Computed values

TiNiCuGa (P4mm, #99) was studied in MACE-MPA-0 (machine-learned potential), where its bulk modulus equals 123 GPa. NaAgH2O2 (Pm, #6) was studied in MACE-MPA-0 (machine-learned potential) (remark: doubtful: it relaxed to a cell whose proportions differ from the given one's by over 8%), where its formation energy equals -0.99 eV per atom. ordered Ge1.5Si1.5N4 (Pm, #6) (-1.5% strain applied along the [010] axis) was studied in HSE06@PBE, where its calculated band gap equals 4.93 eV. GeSc2Se2Te2 (Imm2, #44) was studied in MACE-MPA-0 (machine-learned potential), where its volume equals 26.8 Å³ per atom. Within GGA-PBE, YAl3B2N6 (P3m1) (on the lattice of InAl3B2N6) is found to have a calculated smallest direct gap of 2.719 eV. Within GGA-PBE, In3GaO6 (R3) (-1% biaxial strain in the (0001) plane) is found to have a volume of 12.3 Å³ per atom. NiAs-type titanium(II) sulfide (biaxially strained by +1.5% in the (0001) plane) was studied in LDA, where its density of states within about 0.2 eV of the Fermi level equals 0.648 states/eV per atom, its mean Fermi velocity equals 2.811 10⁵ m/s, its energy relative to the unstrained cell equals 5.046 meV/atom and its mean in-plane stress, positive in tension equals 3.606 GPa. Within GGA-PBE, CdGePSb (R3m, #160) (remark: doubtful: it includes the strain energy of another functional's geometry) is found to have a formation energy of 0.18 eV per atom. Within rSCAN, a 2D sheet of lead(II) selenide (remark: doubtful) is found to have an electron affinity of 2.61 eV. TiNi4Al (F-43m, #216) was studied in LDA (remark: doubtful: it includes the strain energy of another functional's geometry), where its formation energy equals -0.44 eV per atom. SnSiNSb (P3m1, #156) (external pressure of 2 GPa) was studied in LDA, where its density of states within about 0.2 eV of the Fermi level equals 0.158 states/eV per atom and its mean Fermi velocity equals 4.683 10⁵ m/s. Within PET-MAD-S 1.6 (machine-learned potential), BiGa2N3 (Cm, #8) is found to have a bulk modulus of 123 GPa. ordered W0.5Mo0.5Ge0.5Si1.5 (Pm, #6) (biaxially strained by +2% in the (001) plane) was studied in GGA-PBEsol, where its density of states within about 0.4 eV of the Fermi level equals 0.150 states/eV per atom, its energy relative to the unstrained cell equals 15.62 meV/atom and its mean in-plane stress, positive in tension equals 8.971 GPa. Within PET-OMat-S (machine-learned potential), hcp cobalt is found to have an energy relative to the bcc structure of -102.3 meV/atom. Experiment gives unstrained CuGaO2 (rhombohedral delafossite, R-3m) a highest zone-centre phonon of 729 cm⁻¹ (Raman spectroscopy). CuGaO2 (Pna21) (-1% biaxial strain in the (100) plane) was studied in PET-OMat-S (machine-learned potential) (remark: without LO-TO splitting), where its highest zone-center phonon frequency equals 660 cm⁻¹. Within GGA-PBE, ordered Cd0.5Hg0.5Te (P3m1, #156) (+2.4% strain applied along the [1-100] axis) is found to have a lattice constant a of 4.763 Å, a lattice constant c of 7.652 Å, a density of 6.390 g/cm³, a mean distance to the nearest neighbour of 2.878 Å, a shortest distance from Te to its first shell of neighbours of 2.875 Å and a longest distance from Te to its first shell of neighbours of 2.899 Å. ZrPtSi (F-43m, #216) was studied in MACE-MPA-0 (machine-learned potential) (remark: without LO-TO splitting), where its highest zone-center phonon frequency equals 277 cm⁻¹. Ti4InAlO2 (P-6m2) (-1.6% biaxial strain in the (10-10) plane) was studied in optB88-vdW, where its density of states within about 0.2 eV of the Fermi level equals 0.631 states/eV per atom. Within r²SCAN, ordered Hf0.25Zr0.25Ti0.5O2 (C222, #21) ((100) plane strained biaxially by +2%, remaining dimensions unchanged) is found to have a calculated smallest direct gap of 2.600 eV. Within GGA-PBEsol, PbTi2SiO6 (P4mm, #99) is found to have a formation energy of -2.36 eV per atom. Within GGA-PBE, Na2MnCl4 (Pbam, #55) (+3% strain applied along the [001] axis) is found to have a hole mass (harmonic mean over directions) of 2.484 m_e, a largest spin moment on one atom of 4.468 μB, an energy relative to the unstrained cell of 2.056 meV/atom and a uniaxial stress, positive in tension of 0.985 GPa. ordered Ge0.5Si0.5O2 (P21212, #18) (biaxially strained by +1.2% in the (100) plane) was studied in PET-OMAD-S (machine-learned potential), where its energy relative to the unstrained cell equals 3.978 meV/atom and its mean in-plane stress, positive in tension equals 6.192 GPa. SrHg2 (P6/mmm, #191) was studied in GGA-PBEsol, where its density of states within about 0.2 eV of the Fermi level equals 0.630 states/eV per atom, its shear modulus (Hill average) equals 16.10 GPa, its Young's modulus (Hill average) equals 42.24 GPa, its elastic constant C11 equals 85.30 GPa, its elastic constant C12 equals 47.69 GPa and its elastic constant C13 equals 22.31 GPa. Mg2ZnO3 (P-3m1) was studied in r²SCAN, where its mean electron effective mass equals 0.34 electron masses.